DFT results

r2SCAN+rVV10 predicts that RbInTe2 (I4/mcm) has an atomic volume of 35.9 A^3/atom.
r2SCAN+rVV10 predicts that orthorhombic YSbSe3 (Pnma) has an atomic volume of 25.9 A^3/atom.
r²SCAN gives orthorhombic CsLu2CuSe4 (Cmcm) an atomic volume of 26.3 A^3/atom.
r2SCANh gives ZrTe7Se8O32 (P1) an atomic volume of 15.4 A^3/atom.
Measurements on Ni3B (Pnma) find a volume of 9.48 Å³/atom (293 K, diffraction). r²SCAN gives orthorhombic trinickel boride (Ni3B) (Pnma) an atomic volume of 9.2 A^3/atom.
r²SCAN predicts that monoclinic BaSrLuBiO6 (Pc) has an atomic volume of 15.0 A^3/atom.
r²SCAN predicts that Mn2Ru4GaGe (R-3m) has an atomic volume of 13.3 A^3/atom.
r²SCAN gives AgTa2Te4 (Pm) an atomic volume of 26.3 A^3/atom.
r²SCAN predicts that tetragonal Mg5Zr3 (P4/mmm) has an atomic volume of 22.7 A^3/atom.
HSE06 predicts that monoclinic CuHg2GaS4 (Cm) has an atomic volume of 23.2 A^3/atom.
As measured, FeAs2 (Pnnm) has a volume of 15.24 Å³/atom (diffraction). r2SCANh gives FeAs2 (Pnnm) an atomic volume of 14.8 A^3/atom.
HSE06 predicts that Sr7PbTi12O32 (Cm) has an atomic volume of 13.3 A^3/atom.
In experiments on CaGa2Al2 (I4/mmm), the volume is 20.16 Å³/atom (diffraction). r²SCAN predicts that tetragonal CaGa2Al2 (I4/mmm) has an atomic volume of 19.7 A^3/atom.
In experiments on AgC2N3 (Pnma), the volume is 14.53 Å³/atom (diffraction). r2SCAN+rVV10 predicts that trigonal silver dicyanamide (AgC2N3) (P3_121) has an atomic volume of 13.3 A^3/atom.
r²SCAN predicts that orthorhombic Zr3Fe4Ge4 (Immm) has an atomic volume of 15.7 A^3/atom.
HSE06 gives orthorhombic BaSnS3 (Pnma) an atomic volume of 24.7 A^3/atom.
r²SCAN gives monoclinic Zr3NiGe3 (C2/m) an atomic volume of 17.4 A^3/atom.
r2SCAN+U+rVV10 gives ZrSiO3 (R-3) an atomic volume of 12.1 A^3/atom.
r²SCAN predicts that trigonal Sc3PtZn2 (P-3m1) has an atomic volume of 18.1 A^3/atom.
optB86b-vdW predicts that monoclinic DyClF2 (P2_1/m) has an atomic volume of 15.6 A^3/atom.
HSE06 predicts that monoclinic In2Ga3P3S3 (Cm) has an atomic volume of 22.9 A^3/atom.
r²SCAN gives orthorhombic ZrMoSi (Pnma) an atomic volume of 16.9 A^3/atom.
HSE06 predicts that Ga3AlO6 (P-1) has an atomic volume of 10.2 A^3/atom.
r2SCAN+rVV10 predicts that hexagonal MnNiP (P-62m) has an atomic volume of 11.7 A^3/atom.